Simulation summary

Within PBE+D3(BJ), SiO2 (P6222) (at 5 GPa) is found to have a volume per atom of 13.3 Å^3/atom. Experiment gives SiO2 (P6222) at ambient pressure a volume of 13.23 Å³/atom (diffraction).